SevenNet-0 (machine-learned potential) gives Au3InO2 in Pmma an atomic volume of 18.1 Å3/atom.

GFN1-xTB (tight binding) predicts that Co3NiSi8 in I4/mmm has an atomic volume of 13.9 Å3/atom.

r²SCAN predicts that alpha-Fe2O3 in R-3c (nonmagnetic calculation) has an atomic volume of 8.5 Å3/atom. In experiments on Fe2O3 (R-3c), the volume is 10.06 Å³/atom (diffraction).

MACE-MPA-0 (machine-learned potential) predicts that Hg in I4/mmm (remark: doubtful: it relaxed to a cell whose proportions differ from the given one's by over 8%) has an atomic volume of 29.8 Å3/atom. In the lab, Hg (P21/c) shows a volume of 45.13 Å³/atom (diffraction).